[r²SCAN] Ru5CoAl6 (P4/mmm): cell volume per atom = 13.0 A^3/atom
[r²SCAN] NbV3Au3 (P6mm) (remark: not the ground state; doubtful): cell volume per atom = 16.3 A^3/atom
[GGA-PBEsol] monoclinic Pb2ZnSnSe4 (P2/m, #10): cell volume per atom = 25.2 A^3/atom
[GGA-PBEsol] tetragonal In4C2SSe (I-4, #82): cell volume per atom = 21.1 A^3/atom
[MACE-MPA-0 (machine-learned potential)] orthorhombic SrPtAs (Fdd2, #43): cell volume per atom = 23.8 A^3/atom
[LDA] tetragonal GaAl4As4Sb (I-4m2, #119): cell volume per atom = 23.7 A^3/atom
[r²SCAN] hexagonal NbRuSi (P-6m2, #187), +2% isotropic strain within the (10-10) plane: cell volume per atom = 15.1 A^3/atom
[r²SCAN+D3(BJ)] monoclinic Ag2HgGeS3Te (Cm, #8): cell volume per atom = 24.4 A^3/atom
[r²SCAN+D3(BJ)] trigonal Cs2LiAlF6 (P-3m1, #164): cell volume per atom = 16.2 A^3/atom
[r²SCAN] monoclinic YSc3O8 (Cm, #8), -0.8% isotropic strain within the (010) plane: cell volume per atom = 11.1 A^3/atom
[PET-OMat-S (machine-learned potential)] In3GaSeS3 (Pm), -1% biaxial strain in the (001) plane: cell volume per atom = 26.8 A^3/atom
[r²SCAN] hexagonal CaSiTeO6 (P-6c2, #188), uniaxial strain ∥ [0001]: +4.5%: cell volume per atom = 12.3 A^3/atom
[HSE06] LaInF6 (Fm-3m), -1% biaxial strain in the (001) plane: cell volume per atom = 21.0 A^3/atom
[GGA-PBEsol] InMoO4F (C2/m), +3% uniaxial strain along [001]: cell volume per atom = 17.7 A^3/atom
[r²SCAN] tetragonal ScIn2AlN4 (I-4, #82): cell volume per atom = 13.9 A^3/atom
[GGA-PBEsol] RbLi2TeF (P4/mmm): cell volume per atom = 22.9 A^3/atom
[SevenNet-0 (machine-learned potential)] tetragonal YSc3Ag4 (P4/mmm, #123): cell volume per atom = 21.4 A^3/atom
[SevenNet-0 (machine-learned potential)] orthorhombic WPd2 (Immm, #71): cell volume per atom = 15.2 A^3/atom
[optB88-vdW] TaTiSiC3 (P3m1): cell volume per atom = 12.7 A^3/atom
[mBEEF] monoclinic Rb2Cd2OSe2 (C2/m, #12): cell volume per atom = 28.2 A^3/atom
[LDA] hexagonal germanium carbide (P-6m2, #187), -3% isotropic strain within the (0001) plane: cell volume per atom = 11.3 A^3/atom
[GGA-PBEsol] monoclinic Sc2AgF8 (C2/m, #12): cell volume per atom = 12.6 A^3/atom
[rVV10] orthorhombic seleninyl fluoride (Pca2_1, #29): cell volume per atom = 15.7 A^3/atom [experiment: volume 16.44 Å³/atom (diffraction)]
[GFN1-xTB (tight binding)] tetragonal InGa2P3 (I-4m2, #119), +1.5% isotropic strain within the (001) plane: cell volume per atom = 23.7 A^3/atom
[r²SCAN+rVV10] TiTaNbC3 (P-3m1): cell volume per atom = 10.8 A^3/atom
[rev-vdW-DF2] trigonal WTiSe3Te (P3m1, #156), -1.5% isotropic strain within the (0001) plane: cell volume per atom = 22.3 A^3/atom
[HISS] monoclinic Ag2Al (P2_1/m, #11): cell volume per atom = 16.8 A^3/atom
[LDA] tetragonal RaAuOF (P4/nmm, #129): cell volume per atom = 17.1 A^3/atom
[GGA-PBEsol] Sn5Ge4Si3 (Cm): cell volume per atom = 26.6 A^3/atom
[SevenNet-l3i5 (machine-learned potential)] monoclinic Sr2ScSbO6 (C2/m, #12): cell volume per atom = 13.5 A^3/atom
[LDA] tetragonal PtRh (P4/mmm, #123): cell volume per atom = 14.0 A^3/atom
[LDA] tetragonal Ti2CoAl2 (I4mm, #107): cell volume per atom = 13.8 A^3/atom